| Crystal | Space group | Case | observed | Theory | Remark | V/N [Å3/atom] |
|---|---|---|---|---|---|---|
| orthorhombic tridymite (silicon dioxide) | C222_1, orthorhombic | +1% biaxial strain parallel to (001) | unstrained SiO2 (C2221): volume = 15.08 Å³/atom (diffraction) | non-SCC DFTB (tight binding) | - | 14.2 |
| InAl5N6 | Cm, monoclinic | -1% uniaxial deformation along [100] | - | DFT-PBEsol | - | 11.2 |
| LaPtNiSi2 | I4mm, tetragonal | - | - | MACE-MPA-0 (machine-learned potential) | - | 17.7 |
| CoNi7Si4 | P-3m1 | - | - | DFT-PBE | - | 11.0 |
| Ge2Si3 | C2/m, monoclinic | - | - | DFT-r2SCAN | - | 21.1 |
| BaSrTi2O6 (BST 50/50) | Amm2, orthorhombic | at 2 gigapascals | - | DFT-PBEsol | - | 12.1 |
| Pd4SiGe | P-6m2, hexagonal | - | - | MACE-MPA-0 (machine-learned potential) | - | 14.9 |
| epsilon-cobalt monosilicide | - | +2% uniaxial deformation along [001] | - | MACE-MPA-0 (machine-learned potential) | - | 10.8 |
| Ga2AsSb | P-4m2, tetragonal | - | - | PET-MAD-S 1.6 (machine-learned potential) | - | 21.2 |
| Pb2Se2VO8Cl | P2_1, monoclinic | at 6 gigapascals | Pb2Se2VO8Cl (P21) at ambient pressure: volume = 15.75 Å³/atom (293 K, diffraction) | DFT-PBEsol | - | 14.1 |
| 2H-zinc(II) sulfide | - | starting from the wurtzite structure | volume = 19.81 Å³/atom (diffraction) | PET-OMat-S+D3(BJ) (machine-learned potential) | - | 19.5 |
| TiVO3 | R-3, rhombohedral | -2% biaxial strain parallel to (0001) | - | SevenNet-0 (machine-learned potential) | not the ground state | 10.7 |
| alpha-manganese sulphate | - | ferromagnetic (001) sheets with alternating magnetization | MnSO4 (Cmcm): volume = 12.09 Å³/atom (diffraction) | DFT-r2SCAN | - | 12.0 |
| LiGa | Fd-3m, cubic | - | volume = 14.54 Å³/atom (diffraction) | PET-OMAD-S (machine-learned potential) | - | 14.6 |
| TiMoCo2 | Fm-3m, cubic | - | - | revPBE | - | 13.7 |
| β-trisilicon tetranitride | P6_3/m, hexagonal | at 10 gigapascals | Si3N4 (P63/m) at ambient pressure: volume = 10.40 Å³/atom (295 K, diffraction) | DFT-r2SCAN | - | 10.0 |
| Sr3FeGe5O14 | C2, monoclinic | - | - | PBE+U | - | 13.9 |
| CaZn2P2 | P-3m1, trigonal | +1.5% biaxial strain parallel to (11-20) | unstrained CaZn2P2 (P-3m1): volume = 19.31 Å³/atom (diffraction) | PET-OMAD-S+D3(BJ) (machine-learned potential) | - | 18.1 |
| NbTi3O8 | Immm | -1% biaxial strain in the (001) plane | - | PET-OMat-S (machine-learned potential) | - | 10.9 |
| Si5C3Ge2 | Imm2, orthorhombic | at 3 gigapascals | - | DFT-PBE | - | 14.6 |
| rock-salt lead(II) selenide | Fm-3m, cubic | - | volume = 28.71 Å³/atom (diffraction) | DFT-PBE | - | 30.3 |
| ZrSi5C3Ge3 | P3m1 | - | - | DFT-PBEsol | - | 16.3 |
| Nb2WMoS8 | Cm | -1.5% uniaxial strain along [001] | - | DFT (LDA) | - | 17.4 |
| MgSnZnO3 | P4mm, tetragonal | - | - | DFT (LDA) | - | 15.1 |